According to PET-MAD-S 1.6 (machine-learned potential), YPd2Al (R-3m) (remark: without LO-TO splitting) has a highest Γ-point phonon frequency of 296 cm⁻¹. At the DFT (PBEsol) level, rhombohedral Cd2MgO5Zn2 (#160) (remark: without LO-TO splitting) shows a highest Γ-point phonon frequency of 603 cm⁻¹. At the EAM (force field) level, tetragonal Cu5NiPt2 (#139) (+1% biaxial strain parallel to (100)) (remark: without LO-TO splitting) shows a highest Γ-point phonon frequency of 281 cm⁻¹. At the DFT (PBEsol) level, tetragonal CrRuVZr (#99) (remark: without LO-TO splitting) shows a highest Γ-point phonon frequency of 310 cm⁻¹. According to r2SCAN meta-GGA, trigonal CdSeTeZn (#156) (-4.5% biaxial strain parallel to (0001)) (remark: without LO-TO splitting) has a highest Γ-point phonon frequency of 233 cm⁻¹. According to r2SCAN+D3(BJ), monoclinic ordered Hf0.5Ti0.5Te2 (#10) (P = 4.5 GPa) (remark: without LO-TO splitting) has a highest Γ-point phonon frequency of 271 cm⁻¹. According to DFT (PBEsol), tetragonal cadmium diarsenide (#98) (-2% biaxial strain parallel to (001)) (remark: without LO-TO splitting) has a highest Γ-point phonon frequency of 255 cm⁻¹. According to HISS, Hf5Co (P4/mmm) (remark: without LO-TO splitting) has a highest Γ-point phonon frequency of 186 cm⁻¹. Measurements on unstrained La2CuO4 (Cmce) find a highest zone-centre phonon of 684 cm⁻¹ (10 K, infrared reflectance with Kramers-Kronig analysis). At the HSE06 hybrid DFT level, T′-phase lanthanum cuprate (+2% biaxial strain parallel to (110)) (remark: without LO-TO splitting) shows a highest Γ-point phonon frequency of 490 cm⁻¹. According to DFT (PBEsol), tetragonal AgCuMgSnTe4 (#82) (remark: without LO-TO splitting) has a highest Γ-point phonon frequency of 253 cm⁻¹. According to r2SCAN meta-GGA, CdSe (R3m) (on the lattice of CdS) (remark: without LO-TO splitting) has a highest Γ-point phonon frequency of 232 cm⁻¹. According to HSE06 hybrid DFT, tetragonal Mg4PdRh (#123) (remark: without LO-TO splitting) has a highest Γ-point phonon frequency of 327 cm⁻¹.